First-principles data

According to DFT-PBE, ordered Ba$_{0.5}$Sr$_{0.5}$F$_{2}$ (P4/mmm) (+2% biaxial strain in the (100) plane) has a lattice constant c of 6.229 Å, a density of 4.373 g/cm³, a mean distance to the nearest neighbour of 2.607 Å, a shortest distance from Ba to its first shell of neighbours of 2.680 Å, a longest distance from Ba to its first shell of neighbours of 2.724 Å and a strain normal to the (100) plane of -1.728 %. At the DFT-PBEsol level, AgAl (R$\bar{3}$m) (-1% uniaxial strain along [1-100]) shows a lattice constant c of 13.19 Å, a density of 6.917 g/cm³, a mean distance to the nearest neighbour of 2.752 Å, a shortest distance from Ag to its first shell of neighbours of 2.752 Å, a longest distance from Ag to its first shell of neighbours of 2.946 Å and a mean transverse strain of 0.521 %. Experimentally, unstrained HgCl (I4/mmm) has a = 4.48, c = 10.906 Å. Experimentally, unstrained HgCl (calomel, I4/mmm) has a density of 7.19 g/cm³ (293 K). According to r2SCAN+D3(BJ), HgCl (I4/mmm) (+1% biaxial strain in the (100) plane) has a lattice constant c of 11.15 Å, a density of 7.181 g/cm³, a longest distance from Hg to its first shell of neighbours of 2.577 Å and a strain normal to the (100) plane of -1.819 %. According to DFT-PBEsol, ordered CuIn$_{0.5}$Ga$_{0.5}$Se$_{2}$ (I$\bar{4}$) (+3% biaxial strain in the (100) plane) has a lattice constant c of 11.72 Å, a density of 5.582 g/cm³, a mean distance to the nearest neighbour of 2.445 Å, a shortest distance from Se to its first shell of neighbours of 2.410 Å, a longest distance from Se to its first shell of neighbours of 2.622 Å and a strain normal to the (100) plane of -3.929 %. At the DFT-r2SCAN level, ThSbTe (P4/nmm) (+2% biaxial strain in the (100) plane) shows a lattice constant c of 9.359 Å, a density of 8.636 g/cm³, a mean distance to the nearest neighbour of 3.248 Å, a shortest distance from Te to its first shell of neighbours of 3.310 Å, a longest distance from Te to its first shell of neighbours of 3.446 Å and a strain normal to the (100) plane of -2.039 %. According to DFT-PBE, Mo$_{2}$ZrN$_{3}$ (P$\bar{3}$m1) (remark: doubtful) has a lattice constant c of 16.50 Å. At the DFT-PBE level, Sr2HfRuO6 (I4/m) (+1% biaxial strain in the (100) plane) shows a lattice constant c of 8.213 Å, a density of 6.880 g/cm³, a mean distance to the nearest neighbour of 2.144 Å, a shortest distance from Sr to its first shell of neighbours of 2.658 Å, a longest distance from Sr to its first shell of neighbours of 3.107 Å and a strain normal to the (100) plane of -0.828 %. Measurements on unstrained PbTiO3 (P4mm) find a density of 7.9 g/cm³ (single crystal). Measurements on unstrained PbTiO3 (tetragonal, P4mm) find a = 3.902, c = 4.147 Å. At the DFT-PBE level, tetragonal PbTiO$_{3}$ (+1.2% biaxial strain in the (100) plane) shows a lattice constant c of 4.809 Å, a density of 7.085 g/cm³, a mean distance to the nearest neighbour of 1.990 Å, a shortest distance from Pb to its first shell of neighbours of 2.481 Å, a longest distance from Pb to its first shell of neighbours of 2.489 Å and a strain normal to the (100) plane of -0.864 %. At the DFT-PBE level, WS$_{3}$ (P4/ncc) (remark: doubtful) shows a lattice constant c of 13.00 Å. Experimentally, unstrained TaGe2 (CrSi2 type, P6222) has a = 4.958, c = 6.751 Å and a density of 11.392 g/cm³ (X-ray density). At the DFT-r2SCAN level, TaGe$_{2}$ (P6$_{2}$22) (-3% biaxial strain in the (10-10) plane) shows a lattice constant c of 6.540 Å, a density of 11.76 g/cm³, a mean distance to the nearest neighbour of 2.592 Å, a shortest distance from Ta to its first shell of neighbours of 2.605 Å, a longest distance from Ta to its first shell of neighbours of 2.964 Å and a strain normal to the (10-10) plane of 1.750 %. According to DFT-PBE, CdZnS2 (P-4m2) (-4.5% uniaxial strain along [100]) has a lattice constant c of 5.907 Å, a density of 4.455 g/cm³, a mean distance to the nearest neighbour of 2.405 Å, a shortest distance from Zn to its first shell of neighbours of 2.352 Å, a longest distance from Zn to its first shell of neighbours of 2.375 Å and a mean transverse strain of 1.365 %. Experiment gives unstrained SrCd2Sb2 (P-3m1) a = 4.709, c = 7.822 Å (diffraction). At the DFT-PBE level, SrCd2Sb2 (P-3m1) (+0.75% biaxial strain in the (10-10) plane) shows a lattice constant c of 7.954 Å, a density of 5.817 g/cm³, a mean distance to the nearest neighbour of 3.015 Å, a shortest distance from Sb to its first shell of neighbours of 2.916 Å, a longest distance from Sb to its first shell of neighbours of 3.419 Å and a strain normal to the (10-10) plane of -0.494 %. At the DFT-PBEsol level, Si$_{3}$Sb$_{4}$ (P6$_{3}$/m) (-1.5% uniaxial strain along [1-100]) shows a lattice constant c of 4.352 Å, a density of 4.340 g/cm³, a mean distance to the nearest neighbour of 2.620 Å, a shortest distance from Si to its first shell of neighbours of 2.600 Å, a longest distance from Si to its first shell of neighbours of 2.660 Å and a mean transverse strain of 0.440 %. According to DFT (LDA), ordered Sn$_{0.2}$Si$_{0.8}$C (R3m) (+2.4% biaxial strain in the (10-10) plane) has a lattice constant c of 39.93 Å, a density of 4.138 g/cm³, a mean distance to the nearest neighbour of 1.923 Å, a shortest distance from C to its first shell of neighbours of 1.867 Å, a longest distance from C to its first shell of neighbours of 2.065 Å and a strain normal to the (10-10) plane of -0.888 %. At the DFT-PBE level, Si$_{2}$CGe (P3m1) (-1% biaxial strain in the (10-10) plane) shows a lattice constant c of 5.920 Å, a density of 3.796 g/cm³, a mean distance to the nearest neighbour of 2.042 Å, a shortest distance from Si to its first shell of neighbours of 1.913 Å, a longest distance from Si to its first shell of neighbours of 2.081 Å and a strain normal to the (10-10) plane of 1.017 %. At the DFT-PBEsol level, Ru$_{3}$Rh$_{2}$Al$_{5}$ (P4/mmm) (+1% biaxial strain in the (100) plane) shows a lattice constant c of 15.03 Å, a density of 8.038 g/cm³, a mean distance to the nearest neighbour of 2.575 Å, a shortest distance from Rh to its first shell of neighbours of 2.605 Å, a longest distance from Rh to its first shell of neighbours of 2.606 Å and a strain normal to the (100) plane of -0.800 %. According to DFT-PBE, BaCa$_{2}$PAs (P4mm) (-0.8% biaxial strain in the (100) plane) has a lattice constant c of 7.172 Å, a density of 2.957 g/cm³, a mean distance to the nearest neighbour of 2.866 Å, a shortest distance from P to its first shell of neighbours of 2.741 Å, a longest distance from P to its first shell of neighbours of 3.029 Å and a strain normal to the (100) plane of 0.468 %. At the DFT-PBE level, RuCo$_{2}$NiSi$_{4}$ (R$\bar{3}$m) (-1.2% uniaxial strain along [11-20]) shows a lattice constant c of 19.84 Å, a density of 7.101 g/cm³, a mean distance to the nearest neighbour of 2.413 Å, a shortest distance from Si to its first shell of neighbours of 2.396 Å, a longest distance from Si to its first shell of neighbours of 2.959 Å and a mean transverse strain of 0.464 %. At the DFT-PBEsol level, La$_{2}$FeAlO$_{6}$ (R$\bar{3}$) (-1.2% uniaxial strain along [1-100]) (remark: doubtful: the run may have ended in a false, metastable or unconverged electronic or spin state) shows a lattice constant c of 12.98 Å, a density of 7.010 g/cm³, a mean distance to the nearest neighbour of 2.006 Å, a shortest distance from O to its first shell of neighbours of 1.886 Å and a longest distance from O to its first shell of neighbours of 1.922 Å. At the DFT-PBEsol level, VTaC$_{2}$ (I4$_{1}$/amd) (+1% uniaxial strain along [100]) shows a lattice constant c of 8.566 Å, a density of 10.56 g/cm³, a mean distance to the nearest neighbour of 2.115 Å, a shortest distance from Ta to its first shell of neighbours of 2.156 Å, a longest distance from Ta to its first shell of neighbours of 2.182 Å and a mean transverse strain of -0.152 %. According to DFT-PBEsol, LiAg$_{2}$H$_{6}$ (P321) (+1.5% biaxial strain in the (10-10) plane) has a lattice constant c of 4.386 Å, a density of 4.655 g/cm³, a mean distance to the nearest neighbour of 1.825 Å, a shortest distance from H to its first shell of neighbours of 1.801 Å, a longest distance from H to its first shell of neighbours of 1.977 Å and a strain normal to the (10-10) plane of -0.989 %. According to DFT-PBEsol, MnCo$_{7}$ (P4/mmm) (+1.5% uniaxial strain along [100]) has a lattice constant c of 6.874 Å, a density of 9.375 g/cm³, a mean distance to the nearest neighbour of 2.428 Å, a shortest distance from Mn to its first shell of neighbours of 2.434 Å, a longest distance from Mn to its first shell of neighbours of 2.459 Å and a mean transverse strain of -0.473 %. In the lab, ZrSiTe (P4/nmm) shows c = 9.508 Å (tetragonal). According to DFT-PBE, ZrSiTe (P4/nmm) (remark: doubtful) has a lattice constant c of 10.21 Å. In the lab, unstrained Hf5Ge3 (P63/mcm) shows a = 7.938, c = 5.549 Å. At the DFT-r2SCAN level, Hf$_{5}$Ge$_{3}$ (P6$_{3}$/mcm) (-1% biaxial strain in the (10-10) plane) shows a lattice constant c of 5.467 Å, a density of 12.39 g/cm³, a mean distance to the nearest neighbour of 2.712 Å, a shortest distance from Hf to its first shell of neighbours of 2.697 Å, a longest distance from Hf to its first shell of neighbours of 3.510 Å and a strain normal to the (10-10) plane of 0.645 %.